Computed values

r2SCAN gives Na3OBr [Pm-3m] a net spin moment of 0.00 Bohr magnetons per atom.

PBE predicts that manganese aluminum [P4/nmm, no. 129] has a net spin moment of 0.00 Bohr magnetons per atom.

LDA predicts that NaLi2Au [Fm-3m] has a net spin moment of 0.00 Bohr magnetons per atom.

r²SCAN+rVV10 gives Cd2Br3 [P-3m1, no. 164] a net spin moment of 0.00 Bohr magnetons per atom.

r2SCAN predicts that RbBe2F5 [P4_132, no. 213] has a net spin moment of 0.00 Bohr magnetons per atom.

r2SCAN predicts that TmScPt [Pnma, no. 62] (remark: 4f moments left out) has a net spin moment of 0.00 Bohr magnetons per atom.

r2SCAN predicts that Np2NiC2 [I4/mmm, no. 139] has a net spin moment of 1.19 Bohr magnetons per atom.

r²SCAN+rVV10 gives ytterbium [Fm-3m, no. 225] a net spin moment of 0.00 Bohr magnetons per atom.

r²SCAN+rVV10 predicts that Pd2Pb2Ge [Pnnm, no. 58] has a net spin moment of 0.00 Bohr magnetons per atom.

r2SCAN predicts that CuNb3PS4 [Pmm2] has a net spin moment of 0.00 Bohr magnetons per atom.

r2SCAN gives δ-Ni2Al3 a net spin moment of 0.00 Bohr magnetons per atom.

r²SCAN+rVV10 gives KAgCa2Cl6 [Pmmn] a net spin moment of 0.00 Bohr magnetons per atom.

r2SCAN gives YAgSe2 [P212121] a net spin moment of 0.00 Bohr magnetons per atom.

r2SCAN predicts that PrNiGe2 [Cmcm, no. 63] (remark: 4f moments left out) has a net spin moment of 0.00 Bohr magnetons per atom. When it is measured, the saturation moment per atom is 0.6375 μB (along b, 5 K, SQUID magnetometry at 5 T along the easy b axis).

r2SCAN predicts that Tb5Ni2In [P2_12_12_1, no. 19] (remark: 4f moments left out) has a net spin moment of 0.00 Bohr magnetons per atom.

r2SCAN predicts that KB4O6Br [P3] has a net spin moment of 0.00 Bohr magnetons per atom.